## Pt2Si [P63/mmc], pressure: 8 GPa
r²SCAN+rVV10 results
volume: 14.2 Å³/atom
experiment: Pt2Si (I4/mmm) at ambient pressure: volume = 15.49 Å³/atom (diffraction)

## S3MoO12 [R-3]
PET-OMAD-S (machine-learned potential) results
volume: 9.8 Å³/atom

## ordered Ge0.5Si0.5O2 [Cmmm]
HSE06 results
calculated band gap: 5.44 eV

## Zn3Pb5S7Se [P3m1]
PET-OMat-S (machine-learned potential) results
remark: without LO-TO splitting
highest zone-center phonon: 288 cm-1